Calculated properties

crystal; space group; system; functional; cell volume per atom [A^3/atom]; measured
ReAlPb; P4/nmm; -; r2SCAN; 19.4; -
Ag3NbSe4; P-43m; -; PBEsol; 28.1; -
HfSn2S2Se4; P3m1; -; r²SCAN+rVV10; 25.0; -
Co3RhSi8; P422; -; PBEsol; 12.4; -
ScSbSe; P4/nmm; -; PBEsol; 23.2; -
Mn2CoB2; Cmmm; -; PET-OMat-S (machine-learned potential); 9.0; -
CuIn3P2Te2; P-4m2; -; PET-OMat-S+D3(BJ) (machine-learned potential); 27.6; -
ordered Cd0.8Hg0.2Se0.4Te0.6; Imm2; -; Stillinger-Weber (force field); 31.3; -
CsTlCu2Br3Cl; P1; -1.2% isotropic strain within the (001) plane; r2SCAN; 33.8; -
In6P3AsSb2; P3m1; -; r2SCAN; 29.2; -
ordered K0.5Na0.5LiTe; P4mm; -; PET-MAD-S 1.6 (machine-learned potential); 27.6; -
NiAs-type IrSn; -; -; HSE06; 19.2; volume = 19.05 Å³/atom (diffraction)